formula & symmetry & method & result & measured \\
\hline
K2NiF4-type Cs$_2$CdCl$_4$ & I4/mmm & HSEsol & volume 32.7 Å³ per atom & volume = 33.36 Å³/atom (diffraction) \\
Na$_2$Ca$_3$Sb$_4$ & P2$_1$/c & r2SCAN+rVV10 & volume 28.9 Å³ per atom & - \\
ordered Cs$_{0.5}$Li$_{0.5}$Se & I4/mcm & r2SCAN & calculated band gap 1.59 eV & - \\
LiMnAlF$_6$ & R3 & PBE & net magnetic moment 0.00 μB per atom & - \\
Pd$_3$PbBiS$_2$ & R$\bar{3}$m & r2SCAN & density 8.96 g/cm³; energy above competing phases 30 meV/atom; cohesive energy 3.75 eV/atom; states at Fermi level 0.35 per eV per atom & - \\
HfRhSn & P$\bar{6}$2m & r2SCAN & shear modulus 60 GPa; Young's modulus 159 GPa & - \\
VWC$_2$ & R3m & PBE & formation energy -0.28 eV per atom & - \\
LuZrNi$_2$ & Amm2 & r2SCAN & shear modulus 34 GPa; Young's modulus 94 GPa & - \\